First-principles data

Within PET-OMAD-S (machine-learned potential), monoclinic PdAg2Cu3Sn2 intermetallic (Pm, #6) is found to have a softest optical mode frequency at q = 0 (negative if unstable) of 75.16 1/cm. Within GFN1-xTB (tight binding), graphite (carbon) (P63/mmc, #194) ((0001) in-plane biaxial strain of +1%) (remark: without LO-TO splitting) is found to have a highest-frequency Γ mode without LO–TO splitting of 1365 1/cm. Measurements on unstrained C (hexagonal graphite, P63/mmc) find a highest zone-centre phonon of 1588 cm⁻¹ (infrared spectroscopy). Within DFT-PBE, Mg (Im-3m) is found to have a density of states N(E) averaged over approximately EF ± 0.2 eV of 0.429 states/eV per atom. Within DFT-PBEsol, TaNb2N3 (P-3m1) is found to have an a of 3.088 angstrom, a unit-cell parameter c of 7.629 angstrom, a density of 10.77 g/cc and an average nearest-neighbor distance ⟨dNN⟩ of 2.182 angstrom. Within PET-MAD-S 1.6 (machine-learned potential), tetragonal Ag2CaNI (P4/mmm, #123) is found to have a single-crystal elastic constant C44 of 28.39 GPa. Within LAK, a sheet of TiSn2S6 is found to have a valence band maximum below the vacuum level of 6.9 eV. anatase TiO2 (I41/amd) (-0.5% biaxial strain in the (110) plane) was studied in GFN1-xTB (tight binding), where its E_strained − E_unstrained equals 0.349 meV/atom and its mean in-plane stress σ∥ (positive = tensile) equals -1.106 GPa. Within TPSS, tetragonal W7Mo intermetallic (P-4m2, #115) (uniaxial strain ∥ [110]: -1.5%) is found to have a density of states N(E) averaged over approximately EF ± 0.2 eV of 0.335 states/eV per atom.